Computed values

MgO (No. 87) by r²SCAN → low-frequency dielectric constant 4.8 [observed: MgO (Fm-3m): static permittivity = 9.6 (298 K)]
Ba2AlNbO6 (Fm-3m), +1% uniaxial strain along [111] by r²SCAN → low-frequency dielectric constant 29.5
lithium niobate-type ZnGeO3 by PBEsol → low-frequency dielectric constant 18.9
SrGa2Se4 (No. 97) by r²SCAN → low-frequency dielectric constant 10.7
CaFe2O4-type SrIn2O4, -2% equibiaxial strain in (010) by PBEsol → low-frequency dielectric constant 13.8 [observed: unstrained SrIn2O4 (Pnma): static permittivity = 11.2 (polycrystal, infrared reflectivity)]
CuAlGaS3Br (No. 8), shear strain of +3% between the [001] and [010] directions by r²SCAN → low-frequency dielectric constant 7.6
Ba2SH2 (No. 139) by PBEsol → low-frequency dielectric constant 13.6
SrCa2As2 (No. 164), -1.2% equibiaxial strain in (0001) by r²SCAN → low-frequency dielectric constant 12.8
RbSiH3 (No. 11) by N12 → low-frequency dielectric constant 7.0
ordered Mg0.6Zn0.4S (No. 160), cell parameters taken from Cd3Zn2S5 by r²SCAN → low-frequency dielectric constant 8.1
MgCu2SiSe4 (No. 31) by r²SCAN → low-frequency dielectric constant 9.0
HfPtO4 (No. 109) by PBEsol (remark: doubtful) → low-frequency dielectric constant 18.8
ordered Cd0.5Zn0.5Se0.25Te0.75 (No. 25) by PBEsol (remark: doubtful) → low-frequency dielectric constant 11.9
TaRuBi (F-43m) by PBEsol (remark: doubtful) → low-frequency dielectric constant 35.6
ordered Mg0.2Zn0.8Se0.2Te0.8 (No. 44), cell parameters taken from CdZn4SeTe4 by r²SCAN → low-frequency dielectric constant 9.9
ordered In0.5Al0.5P0.25As0.75 (No. 8), cell parameters taken from Ga2Al2PAs3 by r²SCAN → low-frequency dielectric constant 10.7